Calculated properties

compound  space group  system  experimental value  functional  remark  result
Pb3Ge5  P3m1  fixed Sn3Ge5 cell  -  GGA-PBE  -  computed band gap 0.00 eV
NaSbSeTe  P3m1  -  -  PET-OMat-S (machine-learned potential)  doubtful: it relaxed to a cell whose proportions differ from the given one's by over 8%  lowest zone-center optical phonon frequency (negative if imaginary) 39.97 cm-1
WVO4  Cmmm  spins antiparallel between neighbouring (001) planes  -  GGA-PBE  -  density of states within about 0.4 eV of the Fermi energy 0.559 states/eV per atom; maximum site-projected spin moment 1.426 μB; total energy referenced to the ferromagnetically initialised calculation 11.15 meV per V atom
Mg2TiSiO6  R3  -  -  GGA-PBE  -  reciprocal of the direction-averaged inverse hole effective mass 1.671 m₀
MnPC  Pmm2  -  -  GGA-PBE  -  density of states within about 0.2 eV of the Fermi energy 0.495 states/eV per atom; spin polarisation near the Fermi level -37.83 %; maximum site-projected spin moment 2.835 μB
Co3Pt2Mn  P4/mmm  -  -  WC  -  magnetic moment per atom 1.14 μ_B/atom
wurtzite SnC  P63mc  (0001) plane strained biaxially by -0.75%  -  GGA-PBE  -  atomic volume 16.2 Å3/atom
SnGeSeTe  Pmn21  uniaxially strained by -0.75% along [100]  -  rev-vdW-DF2  -  strain energy 0.247 meV/atom; tension-positive uniaxial stress -0.352 GPa
NiBr2  R-3m  +0.8% biaxial strain in the (0001) plane  unstrained NiBr2 (CdCl2 type, R-3m): ordered moment = 2 μB (for Ni)  PBE+D3(BJ)  -  maximum site-projected spin moment 1.370 μB; strain energy 0.859 meV/atom; mean in-plane stress σ_∥ (positive = tensile) 0.809 GPa
LaTiBiO6  P312  -  -  SevenNet-l3i5 (machine-learned potential)  -  heat of formation -2.33 eV per atom
LaLuAl2O6  Pmma  Pmma-ordered, unlike-pair fraction 67%  -  PBE+D3(BJ)  doubtful  reciprocal of the direction-averaged inverse hole effective mass 1.473 m₀
La3InSi  Pm-3m  -  -  GGA-PBE  -  ν (Hill average) 0.263; aggregate compressional wave velocity V_P 3.601 km s⁻¹; polycrystalline transverse sound velocity 2.042 km s⁻¹; Debye temperature from elastic wave velocities 202.8 K
Pb3STe2  I4/mmm  (001) plane strained biaxially by +1.6%  -  r²SCAN  -  cell length a 4.586 Å; lattice parameter c 18.97 Å; ρ 7.565 g/cm^3; mean NN distance 3.072 Å; distance from sulfur to the closest atom in its first coordination shell 2.948 Å; maximum distance from S to its first-shell neighbors 3.243 Å
B4P2AsSb  Pmm2  uniaxially strained by -1% along [001]  -  r²SCAN  -  maximum distance from P to its first-shell neighbors 2.016 Å; mean transverse strain ε_trans 0.197 %
Ba2Mn2Bi2O  P63/mmc  -  -  r²SCAN  not the ground state  heat of formation -1.24 eV per atom
Pb2HfZrO6  R3m  -  -  GW (G0W0@PBE)  -  computed minimum vertical band gap 3.684 eV
4H-Ge  P63/mmc  -  Ge (Fd-3m): volume = 22.63 Å³/atom (298 K, diffraction)  DFT-LDA  -  atomic volume 22.7 Å3/atom
PbSi5Ge6  Cm  -  -  r²SCAN  -  computed band gap 0.17 eV
MgZnGe2O6  R3  -  -  GGA-PBEsol  doubtful  reciprocal of the direction-averaged inverse hole effective mass 2.211 m₀
TaMo  Cmmm  (100) plane strained biaxially by +0.75%  -  PBE+SOC  -  density of states within about 0.2 eV of the Fermi energy 0.729 states/eV per atom; average Fermi velocity 6.383 10⁵ m/s
AgCo2Ni  P4mm  -  -  PET-OMat-S (machine-learned potential)  -  heat of formation 0.19 eV per atom
spinel MgGa2O4  Fd-3m  -  -  GFN1-xTB (tight binding)  -  atomic volume 11.0 Å3/atom
Sr2TiSnO6  P4/mmm  shear strain of +3.38% between the [001] and [100] directions  -  GGA-PBEsol  -  mean NN distance 2.125 Å; distance from tin to the closest atom in its first coordination shell 1.995 Å; maximum distance from Sn to its first-shell neighbors 2.034 Å
CuZrWO6  P42nm  (110) plane strained biaxially by +1%  -  GGA-PBEsol  doubtful  strain energy 2.403 meV/atom